Calculations on EuCo2Al9 (P6/mmm) with PBEsol yield a net magnetic moment of 0.58 μB/atom.
Calculations on Ge3Ta5 (I4/mcm, #140) (biaxial ε∥ = -0.5%, (001) plane) with r²SCAN yield a volume of 16.4 Å³/atom.
With PBE+D3(BJ), we obtain for Cl2CuI2Sb (P3m1, #156) (at 2 gigapascals) a change in volume of -6.215 %.
With PBE, we obtain for Mo3Te8W (Pm, #6) (+2% [010] uniaxial strain) a density of states within about 0.4 eV of the Fermi level of 0.349 states/eV per atom.
With HSE06, we obtain for a freestanding sheet of bismuth(III) chloride (BiCl3) an ionization energy of 8.51 eV.
With PBE, we obtain for SnSi4C (Cm) (-1.5% biaxial strain in the (010) plane) a longest distance from Si to its first shell of neighbours of 2.564 Å and a strain normal to the (010) plane of 0.906 %.
Calculations on antiperovskite Fe2NNi2 (P4/mmm, #123) with SevenNet-0 (machine-learned potential) yield a formation energy of -0.06 eV/atom.
With MACE-MPA-0 (machine-learned potential), we obtain for GaIn2ScTe6 (P-6m2, #187) a lowest optical phonon at the zone centre (negative if imaginary) of -81.88 cm⁻¹.
Calculations on trigonal Te (P3121) (-1% biaxial strain in the (0001) plane) with PBE+D3+SOC yield a volume of 33.5 Å³/atom. In experiments on unstrained Te (P3121), the volume is 33.99 Å³/atom (diffraction).
Calculations on Mo4S3Te5 (Pm, #6) (+3% biaxial (001) strain at constant perpendicular cell length) with PBE+D3(BJ) yield a density of states within about 0.4 eV of the Fermi level of 0.406 states/eV per atom, an energy relative to the unstrained cell of 22.73 meV/atom and a mean in-plane stress, positive in tension of 5.426 GPa.
With PET-MAD-S 1.6 (machine-learned potential), we obtain for α-Si3N4 (P31c) (+1% biaxial strain in the (0001) plane) a volume of 10.6 Å³/atom. As measured, unstrained Si3N4 (P31c) has a volume of 10.49 Å³/atom (diffraction).
Calculations on CrHfN3Ti (Imm2, #44) with PBE+rVV10L (remark: doubtful: it includes the strain energy of another functional's geometry) yield a formation energy of -1.40 eV/atom.